DFT results

Within r2SCAN, Mg<sub>2</sub>KF<sub>5</sub> (No. 189) is found to have an average volume per atom of 13.9 Å³ per atom.
Within r²SCAN+rVV10, InAl4P5 (I-4) is found to have an average volume per atom of 21.3 Å³ per atom.
Within r²SCAN+rVV10, Li<sub>2</sub>Sb (No. 63) is found to have a lowest of the three principal plasma energies of 0.40 eV, a solar absorptivity of a planar surface of 55 %, a negative of the ratio of the real to the imaginary part of the permittivity at 633 nm of 0.00 and a R(633 nm) of 49 %.
Within r2SCAN, AISe (No. 166) is found to have an average volume per atom of 22.6 Å³ per atom. Measurements on AgInSe2 (I-42d) find a volume of 27.00 Å³/atom (diffraction).
Within PBEsol with Hubbard-I f levels, dysprosium monoarsenide (No. 225) is found to have a DFT+Hubbard-I bandgap, when zero or bounded by a 4f state of 0.0 eV.
Within r2SCAN, sodium tetrahydroxidozincate (No. 14) is found to have a magnetization M of 0.00 Bohr magnetons per atom.
LiLuO2 (Pnma) was studied in r2SCAN, where its heat of formation equals -3.18 eV atom⁻¹.
ZrTeSe (No. 156) was studied in optB86b-vdW, where its average volume per atom equals 27.6 Å³ per atom.
Within r²SCAN+rVV10, Cu<sub>3</sub>Na<sub>2</sub>CsAs<sub>2</sub> (No. 166) is found to have a heat of formation of -0.37 eV atom⁻¹.
Within r2SCAN, Cu2HgI4 (P-4m2) is found to have a magnetization M of 0.00 Bohr magnetons per atom.
barium metaniobate (No. 162) was studied in rev-vdW-DF2, where its density equals 4.97 g cm⁻³. Measurements on BaNb2O6 (orthorhombic) find a density of 5.44 g/cm³ (298 K).
BiThO<sub>6</sub>I (No. 61) was studied in r²SCAN+D4, where its density equals 8.31 g cm⁻³ and its energy above the lowest-energy combination of other phases equals 14 meV atom⁻¹.
Within r²SCAN+rVV10, KNa2PO4 (I-42m) is found to have an average volume per atom of 13.6 Å³ per atom.
Within r2SCAN, Bi<sub>2</sub>PbS<sub>4</sub> (No. 62) is found to have a heat of formation of -0.50 eV atom⁻¹.
W<sub>2</sub>LiNaN<sub>2</sub>F<sub>8</sub> (No. 1) was studied in PBEsol, on the structure from r²SCAN, where its PBEsol high-frequency dielectric constant equals 2.76.
Cd<sub>2</sub>SI<sub>2</sub> (No. 166) was studied in r²SCAN+rVV10 with independent particles and r²SCAN+rVV10's gap, where its ion-clamped dielectric constant within the independent-particle approximation (IPA) equals 6.43 and its polarization anisotropy of the absorption onset equals 0.00 eV.
Cu<sub>3</sub>NaK<sub>2</sub>As<sub>2</sub> (No. 160) was studied in r2SCAN, where its average volume per atom equals 22.6 Å³ per atom.
Within PBEsol, CeSi2 (P6/mmm) is found to have a resistivity of a square wire of width 8 nm at 300 K of 21.6 uOhm cm.
Within r2SCAN, Pb<sub>2</sub>SbTe (No. 123) is found to have an average volume per atom of 33.2 Å³ per atom.
Within r2SCAN, V<sub>4</sub>CdHgO<sub>12</sub> (No. 2) is found to have an average volume per atom of 12.0 Å³ per atom.
Within r2SCAN, Na<sub>2</sub>Sr<sub>2</sub>Ti<sub>4</sub>VSi<sub>2</sub>O<sub>20</sub>P (No. 7) (remark: without LO-TO splitting) is found to have a highest optical phonon frequency at Γ of 1088 1/cm.
Within r2SCAN, CuSeS (P213) is found to have a density of 5.47 g cm⁻³, an energy above the lowest-energy combination of other phases of 58 meV atom⁻¹, a crystal binding energy relative to isolated atoms of 3.26 eV atom⁻¹ and a D(E<sub>F</sub>) of 0.53 per eV per atom.
PaIr3 (Pm-3m) was studied in r2SCAN, where its density equals 20.00 g cm⁻³, its energy above the lowest-energy combination of other phases equals -222 meV atom⁻¹, its crystal binding energy relative to isolated atoms equals 7.83 eV atom⁻¹ and its D(E<sub>F</sub>) equals 0.42 per eV per atom.
Within DD-r²SCANH with spin-orbit coupling, HgPb<sub>2</sub>O<sub>2</sub>Br<sub>2</sub> (No. 12) is found to have a computed band gap of 3.36 eV.
Within PBEsol, for one domain at 0 K, Hf<sub>3</sub>GeO<sub>8</sub> (No. 121) is found to have a magnitude of the longitudinal piezoelectric coefficient d<sub>33</sub> along c of 0.0 pC/N.
Within HSE06, HgK<sub>2</sub>O<sub>2</sub> (No. 139) is found to have a computed band gap of 3.42 eV.
Within r²SCAN+rVV10, Hg<sub>2</sub>LiAsI<sub>2</sub> (No. 122) is found to have a largest principal effective mass of holes of 1.43 mₑ, a separation ΔE between the top valence band and the next lower band at the hole band edge of 0.00 eV, a minimum CB to CB+1 separation ΔE<sub>min</sub> around the CBM of 2.69 eV, a closest approach in energy of the top valence band to the next lower band around the VBM of 0.00 eV, an abs(E<sub>c</sub>↑ − E<sub>c</sub>↓) of 0.00 eV and an abs(E<sub>v</sub>↑ − E<sub>v</sub>↓) of 0.00 eV.
CrLaSrS<sub>4</sub> (No. 107) was studied in r²SCAN+rVV10, where its density equals 4.35 g cm⁻³, its energy above the lowest-energy combination of other phases equals 89 meV atom⁻¹ and its crystal binding energy relative to isolated atoms equals 5.11 eV atom⁻¹.
thorium monophosphide (No. 225) was studied in PBEsol, where its logarithmic average phonon frequency ω<sub>log</sub> equals 16.1 meV and its λ⟨ω²⟩ equals 147 meV².
Hg2Nb2O7 (Ima2) was studied in r2SCAN, where its high-frequency relative permittivity equals 6.57, its frequency of the lowest Γ-point optical mode equals -10 1/cm and its max. Gamma-point phonon frequency (incl. LO/TO splitting) equals 884 1/cm.
GaLuF<sub>6</sub> (No. 14) was studied in r2SCAN (remark: without LO-TO splitting), where its highest optical phonon frequency at Γ equals 642 1/cm.
Within r2SCAN, BiSnPo (No. 129) is found to have a density of 8.71 g cm⁻³, an energy above the lowest-energy combination of other phases of 73 meV atom⁻¹, a crystal binding energy relative to isolated atoms of 2.60 eV atom⁻¹ and a D(E<sub>F</sub>) of 0.40 per eV per atom.